Computed values

formula, space group, system, functional, average volume per atom [Å^3/atom], lab value
Zr₄HfSiN₂, P6̄m2, under biaxial strain of +1.2% in the (0001) plane, r2SCAN+SOC, 16.9, -
PbCdSn2Te4, P2/m, -, DFT (PBEsol), 30.6, -
Ge₇Si₅, Pm, -, DFT (PBEsol), 21.5, -
GaGeSb, P3̄m1, -, DFT (PBEsol), 26.9, -
C2H5N7O4, P21/c, at 1 GPa, r2SCAN+rVV10, 8.6, "C2H5N7O4 (P21/c) at ambient pressure: volume = 9.37 Å³/atom (153 K, diffraction)"
Cu₃Al₅, Pmmm, -, MACE-MPA-0 (machine-learned potential), 14.2, -
Mg₆Pt₂Ag, P3̄m1, -, SCAN+rVV10, 17.1, -
TiNi₃SiGe, P6̄m2, -, MACE-MPA-0 (machine-learned potential), 12.6, -
Eu₂MgZnAl₆, C222, -, DFT (PBEsol), 20.7, -
Ag₂Al₂STe₃, P1, "P1 site ordering, fraction of unlike pairs = 42%", r2SCAN meta-GGA, 28.0, -
AgCd₂InSe₄, Cm, -, DFT (PBEsol), 27.7, -
LaCu3Al2, P6/mmm, -, MS-PBEl, 16.8, -
GaB₄N₂P₃, R3m, -, GFN1-xTB (tight binding), 11.2, -
ScGa₂InN₄, Pmm2, -, r2SCAN meta-GGA, 13.2, -
InPd₄BiSb₂, Cm, Imm2 configuration, PET-OMat-S (machine-learned potential), 21.5, -
HfTiNbSn, P4mm, -1.6% biaxial strain in the (001) plane, HISS, 19.0, -